According to SevenNet-l3i5 (machine-learned potential), CuTe (space group Fm3̄m, No. 225) has a formation energy from the elements of 0.01 eV atom⁻¹. Measurements on CuTe (Pmmn) find a formation enthalpy of -23.19 kJ/mol (powder, 298 K, high-speed emf).

At the RPBE level, HfGeZr2O8 (space group P-42m) shows a calculated minimum direct band gap of 3.906 eV.